Simulation summary

When the (130) surface of SrYCuSe2S (Cmcm) (ending in Cu over SrS, from the bulk band edges) is calculated with HSE06, the electron affinity is 2.80 eV. We ran r2SCAN+rVV10 on neutral v_Hg in rhombohedral ordered Hg0.2Cd0.8Se (R3m) (Hg-rich) and found that its change of net moment is 0.0 μB. We ran r2SCAN+rVV10 with HSE06 band edges on v_S in orthorhombic BaZnSnS4 (Fdd2) (site 16b at 0.13 0.46 0.88, in the growth that favours it most) (remark: further charges may be stable) and found that its formation energy with Fermi level in mid gap is 1.08 eV. We ran r2SCAN with HSE06 band edges on v_Li in trigonal Li2HfF6 (P-31m) and found that its emission width at 300 K (electron capture at charge 0) is 1.03 eV. We ran r2SCAN with HSE06 band edges on Zr_Y in orthorhombic SrY2S4 (Pnma) (site 4c at 0.08 0.25 0.9) (remark: further charges may be stable) and found that its unpaired electrons (charge +1) is 0.00 and its unpaired electrons (charge 0) is 1. When Ru_Al in 2H-AlN (in the growth that favours it most) is calculated with r2SCAN with HSE06 band edges, the formation energy with Fermi level in mid gap is 4.53 eV. When a random solid solution of Y3Ga0.25Al0.75C (Pm-3m) is calculated with r²SCAN, the energy of formation is -0.55 eV per atom. When a dilute Mn solute in D019 WCo3 (P63/mmc) is calculated with r²SCAN (remark: it replaces Co; with a chemical potential of 0.0 eV for the replaced atom), the heat of solution from its element is 0.30 eV. We ran r2SCAN with HSE06 band edges on O_i in tetragonal Ca2SiB2O7 (P-42_1m) and found that its transition level above valence band (-1/-2) is 3.12 eV and its transition level below conduction band (-1/-2) is 4.60 eV. When N_O in rhombohedral K2Ge(IO3)6 (R-3) (site 18f at 0.08 0.16 0.1) is calculated with r2SCAN with HSE06 band edges, the unpaired electrons (charge +3) is 0.00, the unpaired electrons (charge +2) is 1, the unpaired electrons (charge +1) is 0.00, the unpaired electrons (charge 0) is 1 and the unpaired electrons (charge -1) is 0.00. When orthorhombic Sr2AuN (Cmcm) is calculated with r²SCAN, the volume is 23.5 Å³ per atom. In the lab, Sr2AuN (Cmcm) shows a volume of 23.61 Å³/atom (diffraction). We ran r2SCAN with HSE06 band edges on H_i in monoclinic Bi10Mo3O24 (C2) (in the growth that favours it most) and found that its formation energy with Fermi level in mid gap is 0.02 eV. We ran r2SCAN with HSE06 band edges on In_Mg in tetragonal CuMg2InS4 (I-42m) (in the growth that favours it most) (remark: further charges may be stable) and found that its formation energy with Fermi level at valence band top (charge +1) is -1.31 eV and its formation energy with Fermi level at valence band top (charge -1) is 3.55 eV. When orthorhombic W2CoB2 (001) (Immm) (half a layer of CoB2 termination above W) is calculated with r²SCAN, the outer atoms move out from slab middle (B) is -0.25 Å and the outer atoms move out from slab middle (Co) is -0.04 Å. When O on As's site in Be2Si2As3P (C2) (site 2a at 0 0.24 0) is calculated with HSE06, the transition level above valence band (+1/-1) is 1.18 eV and the transition level below conduction band (+1/-1) is 0.42 eV. We ran r²SCAN on cubic Sr6In2N (111) (Fm-3m) (Sr3In termination above N) and found that its moment within spheres of topmost atoms (In) is 0.28 μB. We ran HSE06 on the (La_Zr–v_O) defect complex in zircon (ZrSiO4) and found that its metastable transition level above valence band (+1/0) is 3.97 eV, its metastable transition level below conduction band (+1/0) is 2.48 eV, its metastable transition level above valence band (0/-1) is 3.41 eV and its metastable transition level below conduction band (0/-1) is 3.04 eV. We ran r²SCAN on neutral v_Y in cubic YSc3O6 (Ia-3) (Y-rich) and found that its unrelaxed formation energy is 15.12 eV and its change of net moment is 1 μB. We ran HSE06 on orthorhombic Cu4ZnFeGe2S8 (102) (Amm2) (Cu2S2 termination above FeGeS2, from the bulk band edges) and found that its ionization potential is 5.85 eV. When Va_Sr in monoclinic SrSnV2O8 (C2/c) is calculated with r2SCAN with HSE06 band edges (remark: further charges may be stable), the emission width at 300 K (electron capture at charge -1) is 0.63 eV. When a vacancy of O next to a vacancy of Zr in monoclinic ZrO2 (P21/c) is calculated with r²SCAN, the metastable transition level above valence band (-1/-2) is 0.65 eV. When beta-Nb2C (10-10) (half a layer of Nb2C termination above Nb2C) is calculated with r²SCAN, the surface energy is 3.10 J/m². When the (10-10) surface of C40 TaSi2 (P6222) (ending in 2 Si over Si) is calculated with r²SCAN, the work function is 4.47 eV. In the lab, TaSi2 (P6422) shows a work function of 4.75 eV. We ran r²SCAN on wurtzite AlP (11-20) (AlP termination above AlP, from the bulk band edges) and found that its electron affinity is 3.52 eV.